Simulation summary

Within r2SCAN, Sc3IrO6 (R-3) is found to have a static permittivity of 14.0.
Within r²SCAN+U and HSE06, FeGaF6 (R-3) is found to have a static permittivity of 7.2.
Within r2SCAN, Ca2Ti3O8 (C2/m) is found to have a static permittivity of 44.9.
AgCuAl2Te4 (I-42m) was studied in r²SCAN and r²SCAN+rVV10, where its static permittivity equals 9.9.
Within r2SCAN, Bi14O16(SeO4)5 (C2) is found to have a static permittivity of 34.4.
Within r²SCAN+U and HSE06, VO2 (I4/m) is found to have a static permittivity of 32.1. When VO2 (monoclinic, P21/c) is measured, the static permittivity is 30 (low-temperature insulating phase, approximate).
YBi3V4O16 (C222) was studied in r2SCAN, where its static permittivity equals 33.6.
Within r2SCAN, KBe2B3O7 (C2/c) is found to have a static permittivity of 4.9.
Within r²SCAN and r²SCAN+rVV10, GeTaF7 (P21) is found to have a static permittivity of 13.4.
Within r2SCAN, Cd4BeS5 (I-4) is found to have a static permittivity of 9.1.
Within r2SCAN, CuBC4N4 (P-43m) is found to have a static permittivity of 3.3.
SrCo(PO4)2 (C2/m) was studied in r²SCAN+U and HSE06, where its static permittivity equals 12.9.
Within r²SCAN+U and HSE06, Ag3CoF6 (P21/c) is found to have a static permittivity of 9.0.
CaMoO4 (C2/m) was studied in r2SCAN (remark: has imaginary modes), where its static permittivity equals 6.8. Experimentally, CaMoO4 (scheelite, tetragonal, I41/a) has a static permittivity of 10.79 (ceramic, microwave dielectric measurement).
Ca5Sb3F (I4/mcm) was studied in r²SCAN and r²SCAN+rVV10, where its static permittivity equals 21.1.
C7H14O2Cl2 (P1) was studied in r²SCAN and r²SCAN+rVV10, where its static permittivity equals 3.0.